compound; symmetry; case; functional; result; experimental value
AlBiO3; C2/m, No. 12; -; HSE06@PBE; theoretical direct band gap 2.537 eV; -
SiC; Pmma; -; non-SCC DFTB (tight binding); volume 11.2 Å³ per atom; SiC (R3m): volume 10.33 Å³/atom (diffraction)
PtSi4; P4/nbm, No. 125; (101) slab, 5.4 Å film; DFT (PBE); theoretical E_gap 0.00 eV; -
chalcopyrite SnCdAs2; -; -; r2SCAN meta-GGA; volume 28.4 Å³ per atom; -
CuPt-type AlInP2; -; tin incorporated on the phosphorus sublattice (SnP) (next to 3 Al and 1 In), 1 in 14; DFT (PBEsol); substitution energy 2.21 eV; -
Co; -; (0001) thin film, about 12 Å thick; DFT (PBEsol); "density of states within about 0.2 eV of the Fermi energy 0.850 states/eV per atom; spin polarization around the Fermi energy -62.86 %; maximum site-projected spin moment 1.772 Bohr magnetons"; -
Al2GaInO6; R3, No. 146; -; HSE06@PBE; theoretical E_gap 4.83 eV; -
AlAs; -; -; PBE+D3(BJ); "polycrystalline longitudinal elastic wave velocity vl 5.874 km/s; aggregate shear-wave velocity VS 3.321 km/s; ΘD (elastic) 385.9 K"; longitudinal speed of sound 5.7 km/s (approximate, derived from GaAs/AlAs superlattice line frequencies with elastic model, along growth axis, Raman folded acoustic phonons), Debye temperature 416 K (single crystal)